Calculated properties

According to r²SCAN, rhombohedral FeCo$_5$O$_8$ (R-3m) has a magnetic moment per atom of 0.00 μB per atom.

According to GGA-PBEsol, triclinic GeSnSi$_4$N$_8$ (P1) (+1.2% uniaxial strain along [100]) has a length of lattice vector a of 5.844 angstrom, a b-axis lattice constant of 5.800 angstrom, a cell length c of 5.801 angstrom, a calculated density of 4.568 g/cm^3, a nearest-neighbor distance averaged over all atoms of 1.766 angstrom and a smallest first-neighbour distance of silicon of 1.701 angstrom.

At the PET-OMAD-S+D3(BJ) (machine-learned potential) level, trigonal InGa$_3$SeS$_3$ (P3m1) shows a Hill-averaged shear modulus G$_H$ of 21.71 GPa, an E$_{VRH}$ of 55.08 GPa, an elastic constant C$_{11}$ of 97.40 GPa, an elastic constant C$_{12}$ of 32.27 GPa, an elastic constant C$_{13}$ of 15.47 GPa and an elastic constant C$_{33}$ of 55.21 GPa.

At the r²SCAN level, trigonal Al$_2$PAs (P3m1) shows a total (electronic + ionic) dielectric constant of 9.9.

At the DFT-LDA level, orthorhombic LiHfZr$_2$ (Pmm2) (at 6 GPa) shows an electronic DOS in a window of about ±0.2 eV centered on the Fermi energy of 1.127 states/eV per atom.

At the GGA-PBE level, monoclinic Ti$_3$SiO$_8$ (C2/m) (+1.6% biaxial strain in the (001) plane) shows a length of lattice vector a of 9.182 angstrom, a b-axis lattice constant of 5.919 angstrom, a cell length c of 4.473 angstrom, a calculated density of 4.093 g/cm^3, a nearest-neighbor distance averaged over all atoms of 1.877 angstrom and a smallest first-neighbour distance of titanium of 1.935 angstrom.

According to GGA-PBE, trigonal YGa$_2$N$_3$ (P-3m1) has a mean atomic volume of 11.4 A^3/atom.

At the GGA-PBE level, rock-salt YAs (Fm-3m) shows a VRH Poisson's ratio of 0.222, a longitudinal acoustic velocity (polycrystalline average) of 5.160 km s⁻¹, a speed of sound (shear waves, polycrystal) of 3.085 km s⁻¹ and an elastic-constant Debye temperature T$_D$ of 348.4 K.

At the PW91 level, Zn2TeSe (P3m1) shows a hole conductivity effective mass (directional harmonic mean) of 0.219 mₑ.

According to GGA-PBEsol, tetragonal LaYAl$_2$O$_6$ (I-42m) has a ΔE$_f$ of -3.38 eV atom⁻¹.

At the PBE+D3(BJ) level, tetragonal Ba$_2$AuInCl$_8$ (P4mm) (at 1 GPa) shows a mean atomic volume of 27.6 A^3/atom.

At the LDA (VWN) level, 3R-TaS$_2$ (R3m) (started as R3m (form 1)) shows an electronic DOS in a window of about ±0.2 eV centered on the Fermi energy of 0.745 states/eV per atom and a mean Fermi speed of 2.777 10⁵ m/s.

At the WC level, orthorhombic Pb$_3$HfNb$_2$O$_9$ (Cmmm) shows an electronic DOS in a window of about ±0.4 eV centered on the Fermi energy of 0.305 states/eV per atom.

According to r2SCAN+D3(BJ), orthorhombic Ta$_3$SbO$_{10}$ (Pmm2) has a ΔE$_f$ of -2.65 eV atom⁻¹.

At the GGA-PBE level, a two-dimensional (2D) nanosheet of BiSb$_3$Te$_6$ shows an effective mass of electrons of 0.09 mₑ.

At the EAM (force field) level, monoclinic TiMo$_7$ (P2/m) shows a mean atomic volume of 15.8 A^3/atom.

At the r2SCAN+D3(BJ) level, Sn2Pt2S7Se (Cm) (-3% uniaxial strain along [100]) shows a mean atomic volume of 21.4 A^3/atom.

Experiment gives unstrained SnO2 (P42/mnm) an electron mass of 0.3 m_e (density-of-states). According to r²SCAN, cassiterite (SnO$_2$) (-1.6% biaxial strain in the (001) plane) has an effective mass of electrons of 0.22 mₑ.

In the lab, CuScO2 (3-layer polytype, R-3m) shows an optical gap of 3.88 eV (powder, UV-vis absorption spectra). At the rev-vdW-DF2 level, 2H-CuScO2 (P63/mmc) shows a calculated lowest direct band-gap energy E$_{dir}$ of 2.368 eV.

At the GGA-PBE level, monoclinic HfZrSi$_2$O$_8$ (Pm) shows an effective mass of electrons of 1.94 mₑ.

According to GGA-PBEsol, CuNbO3 (R-3c) has a ΔE$_f$ of -1.95 eV atom⁻¹.

At the MACE-MPA-0 (machine-learned potential) level, rhombohedral Ag$_2$Co$_3$ (R-3m) shows a lowest zone-center optical phonon frequency (negative if imaginary) of 41.82 cm-1.

According to GGA-PBEsol, tetragonal CaMnBi$_2$ (P4/nmm) (+1.5% shear strain between [110] and [001]) (remark: not the ground state) has a magnetic moment per atom of 0.94 μB per atom.

When unstrained CdS (wurtzite, P63mc) is measured, the electron mass is 0.21 m_e (300 K). At the RPBE+D3 level, zinc-blende CdS (F-43m) (+3% biaxial strain in the (111) plane) shows an effective mass of electrons of 0.13 mₑ.

According to GGA-PBEsol, Pb3S2Se (P-3m1) (remark: without LO-TO splitting) has a highest optical phonon frequency at Γ of 228 cm-1.

According to PET-OMat-S (machine-learned potential), In2AlGaO6 (Cm) (+3% biaxial strain in the (100) plane) has a ΔE vs. the undeformed cell of 9.038 meV/atom and a mean in-plane stress (negative in compression) of 4.447 GPa.

According to GGA-PBE, monoclinic In$_3$Al$_3$As$_2$Sb$_4$ (Cm) (+2.25% uniaxial strain along [001]) has a maximum first-shell Al–neighbour separation r$_{max}$ of 2.806 angstrom and an average strain perpendicular to the loading direction of -0.603 %.

According to r2SCAN+D3(BJ), monoclinic TaSnSe$_4$ (P2/m) has a calculated density of 6.806 g/cm^3, a nearest-neighbor distance averaged over all atoms of 2.615 angstrom, a length of lattice vector a of 6.087 angstrom, a b-axis lattice constant of 3.657 angstrom, a cell length c of 6.747 angstrom and a conventional unit cell angle β of 91.13 °.

At the GGA-PBE level, Ga3N2Bi (I-4m2) shows a ΔE$_f$ of -0.05 eV atom⁻¹.

According to DFT-LDA, trigonal Fe$_3$RuPtNi (P3m1) (remark: not the ground state) has an electronic DOS in a window of about ±0.2 eV centered on the Fermi energy of 1.261 states/eV per atom and a highest spin moment of any atom of 2.360 μ_B.

At the PBE+D3(BJ) level, Mo2SeTe3 (P3m1) (-1.5% biaxial strain in the (0001) plane) shows an effective mass of electrons of 0.43 mₑ.

At the GGA-PBE level, Ge5Si11 (Pm) (+0.5% biaxial strain in the (001) plane) shows an effective mass of electrons of 0.27 mₑ.